Simulation summary

r²SCAN+U gives ZnFe₃O₁₃P₃ in P2₁/m, No. 11 a hole effective density of states (Nv) at 300 K of 2.7e+20 cm⁻³, an energy offset ΔE to the next same-spin valence band of 0.31 eV and a ΔE to VB top of opposite spin of 0.11 eV.

r²SCAN gives BiRh₈La₃ in R3m, No. 160 a CIELAB lightness of 80, a CIELAB a* (+ red, − green) of 2, a CIELAB b* of 2 and a CIELAB chroma of 3.

r²SCAN+rVV10 predicts that Ag₅LaTe₄ in Immm, No. 71 has an E_hull of 84 meV atom⁻¹, a cohesive energy of 3.47 eV/atom, a density ρ of 7.14 g/cm³ and a heat of formation with spin-orbit effects included of -0.450 eV/atom.

r²SCAN with spin–orbit coupling gives C₄H₂N₄S₄ in C2/c, No. 15 a SOC-induced valence-band spin splitting of 0.00 meV, a coefficient α of the SOC-induced valence-band spin splitting of 0.00 eV Å, an energy separation of the spin-split conduction bands of 0.00 meV and a k-linear conduction-band spin-splitting coefficient of 0.00 eV Å.

r²SCAN predicts that InIrBa in P2₁/c, No. 14 has a cell volume per atom of 29.9 Å^3/atom.

r²SCAN gives ScRh3Sb2 in C2/m a ρλ along the worst axis of 64.0 ×10⁻¹⁶ Ω m².

r²SCAN predicts that pyrochlore iridate Y₂Ir₂O₇ has an Y 4d PDOS at EF (states/eV/Y atom) of 0.034, an Ir 5d PDOS at EF (states/eV/Ir atom) of 0.90 and an O 2p PDOS at EF (states/eV/O atom) of 0.11.

r²SCAN predicts that Al₂Ni₉Mn in P4/mmm, No. 123 has a bare Drude plasma energy of 4.33 eV, a smallest eigenvalue of the unscreened plasma frequency tensor of 3.89 eV, a lowest plasmon energy of 13.12 eV, a −ε′/ε″ (633 nm) of 0.28, a fraction of incident sunlight absorbed by an opaque specimen of 35 % and a visible light transmittance of a 10 nm film of 18 %.

r²SCAN+rVV10 predicts that Ga₂Te₂S in Imm2, No. 44 has a Bader partial charge averaged over Ga sites of 0.87 e, a Bader partial charge averaged over Te sites of -0.44 e and a Bader partial charge averaged over S sites of -0.87 e.

r²SCAN gives La3Ga2Ge3 in I4cm a real part of the dielectric constant at a wavelength of 633 nm of 4.6 and an imaginary part of the dielectric constant at a wavelength of 633 nm of 19.

Experimentally, FePd3 (Pm-3m) has a saturation moment per atom of 1.147 μB (experimental moment per unit cell). r²SCAN with spin–orbit coupling gives FePd3 in I4/mmm an anisotropy constant K of -1.75 MJ/m³, a magnetocrystalline anisotropy energy of -0.63 meV per magnetic atom and a spin-only magnetisation of 0.84 T.

r²SCAN+rVV10 predicts that Pb₅I₂F₈ in R3m, No. 160 has a density ρ of 8.03 g/cm³.

r²SCAN+rVV10 predicts that ferroelectric thiourea (CH₄N₂S) has an electron effective mass along the a axis of 1.5 m_e, a conduction-band effective mass along c of 2.7 m_e and an electron effective mass along [010] of 8.0 m_e.

r²SCAN gives TaVC2 in R-3m a Bader partial charge averaged over Ta sites of 2.05 e, a Bader partial charge averaged over V sites of 1.59 e and a Bader partial charge averaged over C sites of -1.82 e.

r²SCAN gives ReSr₂NaO₆ in P2₁/c, No. 14 a Sr NQCC (absolute value) of 29.7 MHz, a highest-frequency Sr NQR line of 4.92 MHz, a main component Vzz of the EFG tensor at Re of -2.78 ×10²¹ V/m², a (Vxx − Vyy)/Vzz at the Re site of 0.22, a Re NQCC (absolute value) of 130 MHz and a highest-frequency Re NQR line of 38.8 MHz.

r²SCAN predicts that MoW₆V in Cmmm, No. 65 has a bare Drude plasma energy of 6.90 eV, a smallest eigenvalue of the unscreened plasma frequency tensor of 6.84 eV, a lowest plasmon energy of 15.73 eV, a −ε′/ε″ (633 nm) of 0.01, a fraction of incident sunlight absorbed by an opaque specimen of 38 % and a visible light transmittance of a 10 nm film of 19 %.